DFT results

Crystal & Symmetry & System & Method & Result & experiment \\
\hline
CaNi2Si & R-3m & - & PBEsol & volume 16.5 Å3/atom & CaNi2Si (P63/mmc): volume 17.16 Å³/atom (diffraction) \\
CuIn$_{2}$O$_{4}$ & No. 130 & same cell size and shape as Bi$_{2}$CuO$_{4}$ & r2SCAN+D3(BJ)-ATM & computed energy band gap 0.43 eV & - \\
AgPtCd$_{2}$ & No. 47 & same cell size and shape as Mg$_{2}$PtAg & PBEsol & D(E) averaged from about 0.2 eV below to about 0.2 eV above E$_{F}$ 0.308 states/eV per atom; avg. Fermi velocity v$_{F}$ 9.545 10⁵ m/s; directionally averaged bare plasma frequency 7.561 eV; direction-averaged ρλ 9.892 10⁻¹⁶ Ω m² & - \\
Zr3SeTe5 & P3m1 & - & r2SCAN+D3(BJ) & length of lattice vector a 3.949 Å; lattice parameter c 19.97 Å; density ρ 6.099 g cm⁻³; average nearest-neighbour interatomic distance 2.854 Å; minimum first-shell distance around Zr 2.697 Å; maximum distance from Zr to its first-shell neighbors 2.921 Å & - \\
MgCd4S3Te2 & R3m & - & r2SCAN+SOC & computed smallest direct gap 0.334 eV & - \\
Si3Ge2Sn & P3m1 & -0.8% uniaxial strain along [0001] & SCAN+rVV10 & strain energy 0.709 meV atom⁻¹; uniaxial stress σ (positive in tension) -1.207 GPa & - \\
Sn$_{2}$Ge$_{2}$RuP$_{4}$ & No. 1 & - & PBEsol & m$_{e}$* 0.18 m_0 & - \\
Y2Ni2Te & P-6m2 & +2% biaxial strain in the (0001) plane & HSE06 & D(E) averaged from about 0.2 eV below to about 0.2 eV above E$_{F}$ 0.576 states/eV per atom; strain energy 6.762 meV atom⁻¹; half-trace of the in-plane stress tensor (compression negative) 2.804 GPa & - \\